1. PbSrBa2O (#123): r2SCAN ΔHf -1.57 eV/atom
2. Sn2TiSe6 (#12): LDA (remark: doubtful: it includes the strain energy of another functional's geometry) ΔHf -0.59 eV/atom
3. Al2AsP (#156): LDA ΔHf -0.52 eV/atom
4. WNa3N3 (#9): LAK (remark: doubtful: it includes the strain energy of another functional's geometry) ΔHf -0.67 eV/atom [measured: formation enthalpy -358.7 kJ/mol, or -0.5311 eV/atom (high-temperature calorimetry)]
5. ReMoS4 (#6): LDA (remark: doubtful: it includes the strain energy of another functional's geometry) ΔHf -0.78 eV/atom
6. SnPtS4 (C2/m): PBE+D3(BJ) ΔHf -0.52 eV/atom
7. In2B (Pnnm): PBE ΔHf 0.61 eV/atom
8. In4NiZnO8 (#216): PBEsol ΔHf -1.42 eV/atom
9. W3ZrO8 (#1): PBE ΔHf -1.98 eV/atom
10. AgCu3O2 (#166): MACE-MPA-0 (machine-learned potential) ΔHf -0.44 eV/atom
11. HgCd4Te5 (#44): PBEsol ΔHf -0.32 eV/atom
12. monoclinic cobalt monogermanide: MS2 (remark: doubtful: it includes the strain energy of another functional's geometry) ΔHf -0.26 eV/atom
13. Ga2TeSe (#156), ultrathin sheet, 1L: PBE+D3(BJ) ΔHf -0.34 eV/atom
14. Ru2WZr3Si3 (#38): PET-OMat-S (machine-learned potential) ΔHf -0.81 eV/atom
15. α-molybdenum disilicide: vdW-DF-C09 ΔHf -0.54 eV/atom [measured: formation enthalpy -132 kJ/mol]
16. HfTi2CN2 (#71): PBE ΔHf -1.48 eV/atom